At the TASK level, RbLiSnBr6 (P312) shows a calculated band gap Eg of 3.06 eV.
According to HSE12s, a (001)-oriented film of NbV2Ga2 (about 10 Å thick ({110} on the underlying tetragonal axes), with W for the outermost V) has a calculated band gap Eg of 0.00 eV.
At the HSE06 level, BaPd2P4 (I4/mmm) shows a calculated band gap Eg of 0.00 eV.
At the PBEsol level, the (010) face of Ca2ZrO4 (Pbam) (4.9 Å film) shows a calculated band gap Eg of 3.36 eV.
Experimentally, HfS1.2Se0.8 (alloy, CdI2-type layered hexagonal, P-3m1) has a band gap of 1.66 eV (300 K, optical absorption). According to r2SCAN+D3(BJ), ordered HfS1.2Se0.8 (C2/m) has a calculated band gap Eg of 1.09 eV.
At the PBEsol level, the (11-20) face of ordered Rb0.8K0.2H (R-3m) (8.3 Å film) shows a calculated band gap Eg of 2.37 eV.
According to HSE06, Sr2CoCuP2 (P-6m2) (remark: doubtful: the run may have ended in a false, metastable or unconverged electronic or spin state) has a calculated band gap Eg of 0.00 eV.
At the rMS-RPBEl level, the (110) surface of Ir4RhAl5 (P4/mmm) (8.5 Å film) shows a calculated band gap Eg of 0.00 eV.
At the HLE17 level, CaAs2 (P21/m) shows a calculated band gap Eg of 0.00 eV.
According to HSE06, a (100) film of TiSiSb (about 9 Å thick (on the ordered crystal's own axes), with Hf for the outermost Ti) has a calculated band gap Eg of 0.00 eV.
At the PBEsol level, the (100) surface of SnGe4Si (I-4m2) (4.1 Å film, hydrogen-capped) shows a calculated band gap Eg of 1.38 eV.
According to r2SCAN+SOC, Hf5CuZn4 (P4/mmm) has a calculated band gap Eg of 0.00 eV.
According to HSEsol, the (001) surface of Bi2SSe2 (Pnma) (11.2 Å film) has a calculated band gap Eg of 1.77 eV.
According to HSE06, a (11-20)-oriented film of SrBiO3 (about 12 Å thick (on the ordered crystal's own axes), with S for the outermost O) has a calculated band gap Eg of 1.84 eV.
At the HISS level, the (11-20) face of SrLa2P (R3m) (8.1 Å film) shows a calculated band gap Eg of 0.00 eV.
According to HISS, the (11-20) face of Cu6Al (R-3m) (6.5 Å film) has a calculated band gap Eg of 0.00 eV.
According to HSE06, the (11-20) face of MgY2CoO6 (R-3) (8.1 Å film) has a calculated band gap Eg of 2.48 eV.
At the HSE06 level, the (100) face of Y3Fe2B2N3 (I4/mmm) (3.4 Å film) shows a calculated band gap Eg of 0.00 eV.
At the HSE12s+SOC level, the (11-20) face of GaBNP (P3m1) (6.4 Å film) shows a calculated band gap Eg of 2.47 eV.
At the PBEsol level, the (100) face of Ba4LaO5 (I4) (17.1 Å film) shows a calculated band gap Eg of 0.00 eV.
According to HSE06, the (100) surface of Ba2HfSe4 (I4/mmm) (5.1 Å film) has a calculated band gap Eg of 2.46 eV.
According to HSE06, the (10-10) face of Hf3PtCu2Zn3 (P-62m) (17.7 Å film) has a calculated band gap Eg of 0.00 eV.
As measured, bulk ScVO4 (I41/amd) has an optical gap of 3.49 eV (77 K, lowest band of the luminescence excitation spectrum). At the GW (G0W0@PBE) level, the (110) face of zircon-type ScVO4 (7.2 Å film) shows a calculated band gap Eg of 5.25 eV.
According to r2SCAN+SOC, the (001) face of SrCaInN (Cmcm) (9.9 Å film) has a calculated band gap Eg of 0.00 eV.